Computed values

[PBE] rhombohedral ordered Ge₂.₅Si₀.₅N₄ [R-3m, rhombohedral], -1.5% biaxial strain parallel to (0001): mean electron effective mass = 0.40 electron masses
[r2SCAN] hexagonal InPbSi [P6₃/mmc, hexagonal]: formation energy = 0.4 eV per atom
[PBEsol] tetragonal CuInO₂ [P4mm, tetragonal], at 9 gigapascals (remark: doubtful): lattice constant c = 2.925 Å, change in volume = -8.502 %
[PET-OMat-S+D3(BJ) (machine-learned potential)] hexagonal ordered InSe₀.₅S₀.₅ [P-6m2, hexagonal]: shear modulus (Hill average) = 16.22 GPa, Young's modulus (Hill average) = 41.49 GPa, elastic constant C11 = 70.79 GPa, elastic constant C12 = 27.12 GPa, elastic constant C13 = 13.68 GPa, elastic constant C33 = 43.53 GPa
[PBE] NbWS₄, ultrathin sheet, isotropic in-plane strain of +2.4%: mean distance to the nearest neighbour = 2.446 Å, height between the outermost atoms = 3.083 Å, shortest distance from Nb to its first shell of neighbours = 2.477 Å, longest distance from Nb to its first shell of neighbours = 2.512 Å
[PBE] W: density of states within about 0.2 eV of the Fermi level = 0.459 states/eV per atom, mean Fermi velocity = 8.077 10⁵ m/s, shear modulus (Hill average) = 152.1 GPa, Young's modulus (Hill average) = 391.3 GPa, elastic constant C11 = 523.8 GPa, elastic constant C12 = 196.8 GPa [measured: shear modulus 150 GPa (approximate), Young's modulus 411 GPa (isotropic), C11 501 GPa (cubic, single crystal, 293 K), C12 198 GPa (bcc, single crystal, 298 K)]
[PBEsol] MgCdGeSiO6 [R3], -1.5% biaxial strain in the (0001) plane (remark: doubtful): hole mass (harmonic mean over directions) = 1.912 m_e
[PBEsol] tetragonal Hf₂SnSiO₈ [I-4m2, tetragonal], +4.5% biaxial strain parallel to (100): calculated band gap = 2.7 eV
[PET-OMat-S (machine-learned potential)] tetragonal PtTl₂ [I4/mcm, tetragonal]: elastic constant C44 = 9.92 GPa, Poisson's ratio (Hill average) = 0.359, longitudinal speed of sound in a polycrystal = 2.377 km/s, transverse speed of sound in a polycrystal = 1.114 km/s, elastic Debye temperature = 130.3 K
[r2SCAN] monoclinic Si₈C₃Ge₅ [Pm, monoclinic]: formation energy = 0.5 eV per atom
[PBE] tetragonal MgCd₂ZnSe₄ [I-4, tetragonal]: volume = 27 Å³ per atom
[PBEsol] CuGaBr₄, ultrathin sheet: electron affinity = 4.6 eV
[PBEsol] Nb6AsP5 [Imm2], +2.4% uniaxial strain along [010]: longest distance from Nb to its first shell of neighbours = 2.594 Å, mean transverse strain = -0.763 %
[LDA] orthorhombic TiRu₂IrO₈ [Cmm2, orthorhombic]: density of states within about 0.4 eV of the Fermi level = 0.548 states/eV per atom
[PBE] tetragonal FeAsP [P4₁2₁2, tetragonal]: lattice constant a = 5.424 Å, lattice constant c = 13.17 Å
[PET-OMat-S (machine-learned potential)] orthorhombic SrPbNd₄O₈ [Amm2, orthorhombic]: volume = 17 Å³ per atom
[LAK] monoclinic LuIn₃O₆ [Cm, monoclinic]: calculated band gap = 2.2 eV
[PBEsol] monoclinic Hg₂ZnTe₃ [C2, monoclinic], uniaxial [001] strain of +1%, laterally clamped: energy relative to the unstrained cell = 0.521 meV/atom, uniaxial stress, positive in tension = 0.621 GPa
[HSE06@PBE] tetragonal BiOCl [P4/nmm]: calculated smallest direct gap = 4.108 eV [measured: smallest direct gap 3.5 eV (298 K, optical absorption)]
[BLYP+D3(BJ)] rhombohedral CuAg₇O₄ [R-3m, rhombohedral], -1% biaxial strain parallel to (10-10): energy relative to the unstrained cell = 0.010 meV/atom, mean in-plane stress, positive in tension = 0.001 GPa
[PBE] cubic Ge₃N₄ [I-43d, cubic]: lowest optical phonon at the zone centre (negative if imaginary) = 143.4 cm⁻¹
[PET-MAD-S 1.6 (machine-learned potential)] AgTaO3 [R-3c]: bulk modulus = 200 GPa
[CHGNet 0.3.0 (machine-learned potential)] orthorhombic HfWO₅ [Pmma, orthorhombic]: lowest optical phonon at the zone centre (negative if imaginary) = -33.86 cm⁻¹
[HSE06] rhombohedral ScCdInO₄ [R3m, rhombohedral], at 5 gigapascals: calculated band gap = 2.8 eV
[r2SCAN] B20 MnGe (remark: doubtful): density of states within about 0.2 eV of the Fermi level = 0.407 states/eV per atom
[Stillinger-Weber (force field)] hexagonal CdS [P6₃mc, hexagonal], initially P63mc: volume = 25 Å³ per atom [measured: CdS (F-43m): volume 24.81 Å³/atom (diffraction)]
[PET-OMAD-S (machine-learned potential)] orthorhombic In₂B₃P₅ [Imm2, orthorhombic]: lowest optical phonon at the zone centre (negative if imaginary) = 75.48 cm⁻¹
[GFN1-xTB (tight binding)] monoclinic ordered Ge₀.₂₅Si₀.₇₅ [Cm, monoclinic], -2% axial strain in the [001] direction: energy relative to the unstrained cell = 2.729 meV/atom, uniaxial stress, positive in tension = -1.793 GPa
[HSE06@PBE] monoclinic InGa₂Al₂As₅ [Cm, monoclinic]: calculated band gap = 1.2 eV
[PBE] NaFe4Sb12 [Im-3], +1.5% biaxial strain in the (001) plane: volume = 23 Å³ per atom
[optB88-vdW] WTeMo2O12 [Cm] (remark: doubtful: the gap is so narrow that the bands may be crossed or inverted): calculated smallest direct gap = 0.148 eV
[PBE] LiLaPbP2 [Pmmm]: formation energy = -0.7 eV per atom